Compound; Space group; Case; Method; Remark; Result; measured
GeSe (germanium monoselenide); Cmcm; -; vdW-DF-C09; -; lowest optical phonon at the zone centre (negative if imaginary) 38.52 cm⁻¹; -
In₂Sb₂TeSe₅; Pm; -; rVV10; -; electron effective mass 0.25 electron masses; -
ScNbFe₄; F-43m; -; PET-OMat-S (machine-learned potential); -; lowest optical phonon at the zone centre (negative if imaginary) 139.3 cm⁻¹; -
CaTe; P63/mmc; at 1.5 GPa, started as wurtzite; PET-OMat-S+D3(BJ) (machine-learned potential); -; volume 36.9 Å³ per atom; CaTe (Fm-3m) at ambient pressure: volume = 31.93 Å³/atom (diffraction)
KCd₂InTeSe₃; Cm; -; MACE-MPA-0 (machine-learned potential); -; bulk modulus 24 GPa; -
KMg₂Cd₂As₃; R-3m; -; SevenNet-l3i5 (machine-learned potential); -; "elastic constant C44 13.56 GPa; Poisson's ratio (Hill average) 0.282; longitudinal speed of sound in a polycrystal 3.646 km/s; transverse speed of sound in a polycrystal 2.010 km/s; elastic Debye temperature 223.4 K"; -
Ba2CdH6; Fm-3m; -; DFT-HSE06; -; electron effective mass 0.44 electron masses; -
Ge3Ga3Sb3SeS2; P31m; -2% uniaxial strain along [11-20]; HSE06+D3(BJ); -; computed band gap 0.65 eV; -
MgHf3As4; Pm-3m; -; DFT-HSE06; -; formation energy -1.00 eV per atom; -
Cs2Ac2SeS3; Pm; -; DFT-HSE06; doubtful: it includes the strain energy of another functional's geometry; energy of mixing from CsAcS2 and CsAcSe2 in the R-3m structure 3.442 meV/atom; -
CaAg₄Sb₂; R-3m; -; PET-OMAD-S (machine-learned potential); -; "shear modulus (Hill average) 16.48 GPa; Young's modulus (Hill average) 45.36 GPa; elastic constant C11 121.9 GPa; elastic constant C12 58.71 GPa; elastic constant C13 32.76 GPa; elastic constant C33 80.71 GPa"; -
Ba₃ZrSnPbO₉; P3m1; -; DFT (LDA); doubtful: it includes the strain energy of another functional's geometry; energy of mixing from Ba3Zr2PbO9 and Ba3Sn2PbO9 in the P-3m1 structure -12.93 meV/atom; -